Computed values

Crystal	Symmetry	Case	expt.	Method	Result
UCu$_2$P$_2$O$_{10}$	C2/m	+2% equibiaxial strain in (010)	-	HSE03	net spin moment 0.00 μB/atom
RhC6N6H3	P-31m	-2.4% biaxial strain in the (0001) plane	-	HSE	calculated band-gap energy 7.11 eV
Ta$_4$P$_5$	I4/m	-	-	DFT-LDA	N(E) within ~0.2 eV of E$_F$ 0.485 states/eV per atom
InBi$_4$Se$_7$	P-3m1	+2% equibiaxial strain in (0001)	-	rVV10	cell volume per atom 29.9 A^3/atom
Sc$_2$TaMn$_2$	Cmmm	-	-	r²SCAN	cell volume per atom 18.7 A^3/atom
silver fluoride	-	sheet	-	SevenNet-l3i5 (machine-learned potential)	heat of formation -0.97 eV per atom
SrLiSb	P63/mmc	-	SrLiSb (Pnma): volume 27.29 Å³/atom (diffraction)	MACE-MPA-0 (machine-learned potential)	cell volume per atom 27.8 A^3/atom
C3H6N8O	P21/c	at 4 GPa	C3H6N8O (P21/c): a = 8.538 Å (single crystal, 115.75 K, single-crystal X-ray diffraction, on the paper's own axes)	r2SCAN+D3(BJ)	unit-cell edge length a 7.876 Å; lattice constant b 6.986 Å; lattice parameter c 11.35 Å; density ρ 1.945 g/cm3; mean NN distance 1.189 Å; minimum first-shell distance around N 1.018 Å